| formula | space group | experiment | method | volume [Å³/atom] |
|---|---|---|---|---|
| NaAuSi | Imm2 | - | r2SCAN | 18.9 |
| Cs2AlBS4 | Fddd | - | r2SCAN+rVV10 | 28.2 |
| CsTlF4 | Amm2 | - | r2SCAN | 22.1 |
| monoclinic nickel diphosphide | - | volume = 14.59 Å³/atom (diffraction) | r2SCAN | 14.7 |
| nickel titanium trioxide | R3c | NiTiO3 (R-3): volume = 10.08 Å³/atom (diffraction) | r2SCAN+U | 10.1 |
| Lu2NiZn | Fm-3m | - | r2SCAN | 19.0 |
| calcium subnitride | P-3m1 | Ca2N (R-3m): volume = 24.02 Å³/atom (298 K, diffraction) | r2SCAN+rVV10 | 23.8 |
| Ca5Ge5H2Br14 | P3m1 | - | vdW-DF-cx | 29.4 |
| Hf5SbTe4 | Amm2 | - | rev-vdW-DF2 | 23.4 |
| RaPoO3 | P2_1/c | - | r2SCAN+rVV10 | 17.8 |
| LiN | Immm | - | r2SCAN | 9.0 |
| Na2MgGeS4 | I-4 | - | r2SCAN | 23.8 |